Computed values

According to DFT-PBEsol, AgK$_2$F$_3$ (P-3m1, no. 164) has a volume of 17 Å³/atom. According to DFT-PBE, CuInO (C2/m, no. 12) has a volume of 18 Å³/atom. At the rev-vdW-DF2 level, Mo$_4$STe$_7$ (P3m1, no. 156) ((0001) in-plane biaxial strain of +1.2%) shows a volume of 25 Å³/atom. In the lab, CsAlO2 (Fd-3m) shows a volume of 16.60 Å³/atom (diffraction). According to RPBE, caesium aluminate (Fd-3m, no. 227) has a volume of 18 Å³/atom. At the MACE-MPA-0 (machine-learned potential) level, Zn$_3$CS (P3m1, no. 156) shows a volume of 15 Å³/atom. Experiment gives InSb (F-43m) a volume of 34.12 Å³/atom (diffraction). According to PET-OMat-S (machine-learned potential), wurtzite InSb (P63mc) has a volume of 37 Å³/atom. According to DFT-PBEsol, Pb$_3$GeS$_4$ (P4/mmm, no. 123) has a volume of 24 Å³/atom. At the DFT (LDA) level, Ga$_3$In$_3$NAs$_5$ (Pm, no. 6) (under uniaxial strain of +1.6% in the [001] direction) shows a volume of 23 Å³/atom.